First-principles data

formula; space group; case; experimental value; method; computed VBM–CBM gap [eV]
cubic CsRb2P; Fm-3m, #225; -; -; DFT-HSE06; 1.74
triclinic AgMnF4; P-1, #2; -; -; r2SCAN+U+rVV10; 1.55
orthorhombic KOH; Cmc2_1, #36; -; -; DFT-HSE06; 5.73
monoclinic Pt2TeCl4; Pm, #6; -; -; DFT-HSE06; 2.42
orthorhombic GaOCl; Pmmn, #59; -; -; DFT-HSE06; 5.35
orthorhombic SrPd5Ge3; Cmcm, #63; -; -; DFT-r2SCAN; 0.00
orthorhombic V2O(PO4); Fddd, #70; -; V2O(PO4) (C2/c): band gap = 0.48 eV (thermal activation of resistivity); DFT-PBE; 0.00
tetragonal Ba2U2ZrO10; I4/mmm, #139; spin polarization neglected; -; r2SCAN+U; 2.18
Mn5Co3As2; P42/mmc; -; -; DFT-r2SCAN; 0.00
trigonal Li2MgO2; P-3m1, #164; -; -; DD-r2SCANH; 8.92
TiNiAs; Pnma; -; -; DFT-r2SCAN; 0.00
monoclinic Lu(SeO3)F; P2_1/m, #11; -; -; DFT-r2SCAN; 4.34
orthorhombic CsNa2BO3; Pmmn, #59; -; -; r2SCAN+rVV10; 4.32
hexagonal FrCsTe; P-62m, #189; -; -; DFT-HSE06; 2.10
Li5V2Mo3O10; P-1; -; -; r2SCAN+U+rVV10; 1.44
Fe4Rh; I4/m; -; -; DFT-r2SCAN; 0.00
cubic ordered CaBr0.5Cl1.5; Pn-3m, #224; -; -; DD-r2SCANH with spin-orbit coupling; 7.35
orthorhombic CsK2H3; Immm, #71; -; -; r2SCAN+rVV10; 3.08
tetragonal Zr2PdAu3Zn2; P-4m2, #115; -; -; DFT-PBE; 0.00
monoclinic CsLuSiS4; P2_1/c, #14; -; -; HSEsol; 3.92
cubic MgCr2S4; Fd-3m, #227; -; -; DFT-r2SCAN; 1.69
cubic KPaSe3; Pm-3m, #221; -; -; DFT-HSE06; 1.61
CaBeF4; I41/a; -; -; DD-r2SCANH; 14.17
monoclinic ordered FeSe0.5S1.5; P2_1, #4; -; -; DFT-r2SCAN; 0.73
monoclinic Sc2Cl3; C2/m, #12; -; -; DFT-HSE06; 1.09
orthorhombic Li2MnGeO4; Pmn2_1, #31; -; -; DFT-HSE06; 3.93
BaZn(CO3)2; R-3c; -; -; r2SCANh; 5.60
rhombohedral LuBr3; R-3, #148; -; -; an optimally tuned hybrid with spin-orbit coupling; 6.50
tetragonal NbO2; I4_1/a, #88; -; NbO2 (distorted rutile (tetragonal), I41/a): band gap = 0.76 eV (film, 300 K, spectroscopic ellipsometry and absorption spectroscopy); DD-r2SCANH with spin-orbit coupling; 1.10
orthorhombic Sc3Fe2Si3; Cmcm, #63; -; -; DFT-PBEsol; 0.00
monoclinic In2Mo3O12; C2, #5; -; -; DFT-PBE; 3.14
tetragonal Na2S; P4/nmm, #129; -; -; DFT-HSE06; 3.14